In experiments on VN (Fm-3m), a = 4.14 Å (cF8). revPBE predicts that rock-salt VN (space group Fm-3m) has a lattice constant a of 4.143 Å.

When BeAlSiO4(OH) (P21/c) is measured, c = 4.633 Å (euclase, monoclinic, single crystal, 300 K, P21/a setting, single-crystal XRD, on the paper's own axes). HSE06+D3 gives BeAlSiO₄(OH) (space group No. 14) a lattice constant a of 4.601 Å, a lattice constant b of 14.216 Å, a lattice constant c of 4.749 Å and a cell angle β of 100.18 degrees.

Measurements on Ni3V2O8 (Cmce) find a = 5.932, b = 11.385, c = 8.239 Å (powder, 299 K, X-ray diffraction, on the paper's own axes). AM05 predicts that kagome-staircase Ni₃V₂O₈ has a lattice constant a of 5.816 Å, a lattice constant b of 11.334 Å and a lattice constant c of 8.142 Å.

LAK predicts that Cs₂PdSe₈ (space group No. 142) has a lattice constant a of 15.405 Å and a lattice constant c of 13.231 Å.

Experimentally, Mo3Sb7 (Im-3m) has a = 9.569 Å (cubic Ir3Ge7-type, 300 K, powder X-ray diffraction). DFT-r2SCAN gives Ir3Ge7-type Mo₃Sb₇ a lattice constant a of 9.626 Å.

As measured, HgCr2S4 (Fd-3m) has a = 10.235 Å (spinel). DFT-PBE gives HgCr2S4 (space group Fd-3m) a lattice constant a of 10.336 Å.

Experiment gives Yb (Fm-3m) a = 5.46 Å (fcc, 298 K). BLYP predicts that Yb (space group Fm-3m) has a lattice constant a of 5.303 Å.

In experiments on MoPt (Pmma), a = 4.475, b = 2.729, c = 4.914 Å (on the paper's own axes). optB88-vdW predicts that B19 MoPt has a lattice constant a of 4.506 Å, a lattice constant b of 2.755 Å and a lattice constant c of 4.976 Å.

In experiments on GeTe (R3m), a = 4.165, c = 10.67 Å (rhombohedral distorted rocksalt, 309 K, hexagonal setting, neutron powder diffraction). DFT (LDA) predicts that α-GeTe (space group No. 160) has a lattice constant a of 4.131 Å and a lattice constant c of 10.380 Å.

In the lab, NaClO3 (P213) shows a = 6.55 Å (NaClO3 type). DFT-r2SCAN gives cubic NaClO₃ a lattice constant a of 6.556 Å.

When CsIO3 (R3m) is measured, a = 6.605 Å. BLYP predicts that CsIO₃ (space group No. 160) has a lattice constant a of 6.865 Å and a lattice constant c of 8.820 Å.

In the lab, RbAuI3 (C2/m) shows a = 13.447, b = 7.873, c = 8.767 Å (single crystal, 200 K, single-crystal X-ray diffraction, on the paper's own axes). PBE0 predicts that RbAuI₃ (space group No. 12) has a lattice constant a of 13.291 Å, a lattice constant b of 7.969 Å, a lattice constant c of 9.340 Å and a cell angle β of 115.19 degrees.

In experiments on LaFe4Sb12 (Im-3), a = 9.14 Å (powder, X-ray diffraction). BLYP gives filled skutterudite LaFe₄Sb₁₂ a lattice constant a of 9.410 Å.

Experimentally, ZrO2 (Fm-3m) has a = 5.08 Å (fluorite). PBE+D3 gives fluorite ZrO₂ a lattice constant a of 5.088 Å.

r2SCAN0 predicts that CrB-type HfPt has a lattice constant a of 3.327 Å, a lattice constant b of 10.348 Å and a lattice constant c of 4.292 Å.

When SrBi2O6 (P-31m) is measured, a = 5.541, c = 5.34 Å (diffraction). PBE0 gives SrBi₂O₆ (space group No. 162) a lattice constant a of 5.540 Å and a lattice constant c of 5.391 Å.

In the lab, Cu2ZnSnS4 (I-4) shows a = 5.434, c = 10.85 Å (293 K, diffraction). PBE0 predicts that kesterite-type Cu₂ZnSnS₄ has a lattice constant a of 5.450 Å and a lattice constant c of 10.856 Å.

Experimentally, LiZnN (F-43m) has a = 4.877 Å (C1_b, ordered). RPBE predicts that LiZnN (space group No. 216) has a lattice constant a of 4.979 Å.

Experiment gives PbHfO3 (Pbam) a = 5.856, b = 11.729, c = 8.212 Å (100 K, diffraction, on the paper's own axes). BLYP gives orthorhombic PbHfO₃ (space group No. 55) a lattice constant a of 6.004 Å, a lattice constant b of 11.927 Å and a lattice constant c of 8.350 Å.

In the lab, Ag2PdO2 (Immm) shows a = 3.008, b = 4.555, c = 9.898 Å (diffraction, on the paper's own axes). vdW-DF3-opt2 predicts that Ag2PdO2 (space group Immm) has a lattice constant a of 3.007 Å, a lattice constant b of 4.547 Å and a lattice constant c of 9.973 Å.

In experiments on PrAlO3 (R-3c), a = 5.334, c = 12.984 Å (neutron powder diffraction). rVV10 predicts that rhombohedral perovskite PrAlO₃ has a lattice constant a of 5.420 Å and a lattice constant c of 13.132 Å.

In the lab, KOH (P21/c) shows a = 5.947 Å (77 K, neutron powder diffraction, on the paper's own axes). LAK predicts that KOH (space group No. 14) has a lattice constant a of 5.664 Å, a lattice constant b of 3.939 Å, a lattice constant c of 7.829 Å and a cell angle β of 110.71 degrees.

When Cu3Au (Pm-3m) is measured, a = 3.748 Å (Cu3Au I, 291 K, X-ray diffraction). DFT-PBE predicts that auricupride (Cu₃Au) has a lattice constant a of 3.780 Å.

Experimentally, Y3Sc2Al3O12 (Ia-3d) has a = 12.324 Å. LAK predicts that Y₃Sc₂Al₃O₁₂ (space group No. 230) has a lattice constant a of 12.418 Å.

DFT-HSE06 predicts that Pd₂HfGa (space group No. 225) has a lattice constant a of 6.387 Å.

In experiments on Si (Fd-3m), a = 5.42 Å (diamond, 290 K). r2SCAN0 gives Si-I a lattice constant a of 5.427 Å.

Experiment gives CdS (F-43m) a = 5.832 Å (cubic, 300 K). vdW-DF2 gives zinc-blende CdS a lattice constant a of 6.068 Å.

In experiments on CaSiN2 (Pbca), a = 5.123, b = 10.207, c = 14.823 Å (150 K, X-ray diffraction, on the paper's own axes). DFT-PBEsol predicts that orthorhombic CaSiN₂ has a lattice constant a of 5.105 Å, a lattice constant b of 10.159 Å and a lattice constant c of 14.793 Å.

When Tb4GaSbS9 (Aea2) is measured, a = 13.53, b = 13.85, c = 14.05 Å (293 K, diffraction, on the paper's own axes). rev-vdW-DF2 predicts that Tb4GaSbS9 (space group Aea2) has a lattice constant a of 13.501 Å, a lattice constant b of 13.797 Å and a lattice constant c of 14.024 Å.

Measurements on Fe2CoSi (F-43m) find a = 5.64 Å (polycrystal, 295 K, powder X-ray diffraction). DFT-PBEsol predicts that XA-type Fe₂CoSi has a lattice constant a of 5.533 Å.

When NaAlGe (P4/nmm) is measured, a = 4.164, c = 7.427 Å (diffraction). optB86b-vdW gives NaAlGe (space group P4/nmm) a lattice constant a of 4.161 Å and a lattice constant c of 7.354 Å.

RPBE gives BaTi₅O₁₁ (space group No. 14) a lattice constant a of 7.707 Å, a lattice constant b of 14.394 Å, a lattice constant c of 10.139 Å and a cell angle β of 130.27 degrees.